Simulation summary

formula	space group	method	remark	formation energy per atom [eV/atom]	expt.
zirconium ditelluride (ZrTe₂)	Pa3̄, No. 205	PET-MAD-S 1.6 (machine-learned potential)	doubtful: it includes the strain energy of another functional's geometry	-0.8	ZrTe2 (P-3m1): formation enthalpy -294.1 kJ/mol (powder, 298.15 K, fluorine combustion calorimetry)
Ba₂NbO₆Sc	P4/mmm, No. 123	BLYP	doubtful: it includes the strain energy of another functional's geometry	-3.2	-
Co₄HfV₄Zr	Cmmm, No. 65	DFT-PBEsol	-	0.1	-
B2 RuAl	Pm-3m	MACE-MPA-0 (machine-learned potential)	-	-0.7	formation enthalpy -124 kJ/mol (give or take 0.017, by direct synthesis calorimetry)
Hf₂Se₆Ti	P3̄m1, No. 164	r2SCAN+D3(BJ)	-	-1.5	-
CoGeNiSi	Pmm2, No. 25	DFT-PBEsol	-	-0.4	-
Mg₂Sb	I4/mmm, No. 139	vdW-DF2	-	-0.2	-
Ge₂Sn	Pnnm, No. 58	PET-OMAD-S (machine-learned potential)	doubtful: it relaxed to a cell whose proportions differ from the given one's by over 8%	0.2	-
Cl₆CsGe₂Rb	P4/mmm, No. 123	DFT-PBE	doubtful: it includes the strain energy of another functional's geometry	-1.3	-
Ge₃N₈SiSn₂	Pm, No. 6	PBEsol+D3(BJ)	doubtful: it includes the strain energy of another functional's geometry	-0.3	-
N₂ScY	R3̄m, No. 166	DFT-PBEsol	-	-2.0	-
H₃LiNbO	P1̄, No. 2	DFT-PBE	-	-0.6	-
SrHF	F-43m	LAK	-	-2.5	-
spinel cadmium indate	Fd3̄m, No. 227	DFT-PBEsol	-	-1.5	-
AsBGaP	R3m, No. 160	DFT-r2SCAN	-	-0.1	-
MoSnS4	P2/m	rVV10	-	-0.5	-
AgNaSn	P6₃/mmc, No. 194	DFT-PBE	-	-0.1	-
C₅NTi₆	P3̄m1, No. 164	LAK	doubtful: it includes the strain energy of another functional's geometry	-1.1	-
AgSn	P6₃/mmc, No. 194	PET-OMAD-S (machine-learned potential)	-	0.0	-
fergusonite lutetium tantalate	C2/c, No. 15	MS2	doubtful: it includes the strain energy of another functional's geometry	-3.4	-
orthorhombic silicon disulfide	-	optB88-vdW	-	-0.8	formation enthalpy -250.6 kJ/mol, or -0.8658 eV/atom (298 K)
fluorite-type In₂Pt	-	rSCAN	doubtful: it includes the strain energy of another functional's geometry	-0.6	-
TaNbRu2	Pmmm	DFT-PBEsol	-	-0.2	-
W2S3Se	P-6m2	PET-MAD-S 1.6 (machine-learned potential)	doubtful: it includes the strain energy of another functional's geometry	-0.8	-
Pt₃Se₅Te₃Zr	P3m1, No. 156	PBE+D3(BJ)	-	-0.6	-
NbO₄Ti	Cmmm, No. 65	DFT-PBEsol	-	-2.9	-
Al12P6As3BiSb2	P1	PET-OMat-S+D3(BJ) (machine-learned potential)	-	-0.3	-
Se₃TeTi₂	P3m1, No. 156	PET-OMat-S (machine-learned potential)	doubtful: it includes the strain energy of another functional's geometry	-0.9	-
bismutocolumbite (bismuth niobate)	-	DFT-PBEsol	-	-2.2	-
CoNiP₂	P4/mmm, No. 123	AM05	-	-0.2	-
CaLu₂S₄	Fd3̄m, No. 227	PET-OMAD-S+D3(BJ) (machine-learned potential)	-	-2.0	-
HfO₈Si₂Sn	I4̄m2, No. 119	DFT-PBE	-	-2.6	-